First-principles data

PuOI in P4/nmm
functional: r2SCAN+rVV10
cell volume per atom: 24.8 A^3/atom
measured: volume = 24.97 Å³/atom (diffraction)

tetragonal SrZrO3 in #140
functional: DFT (r2SCAN)
net magnetization: 0.00 μB per atom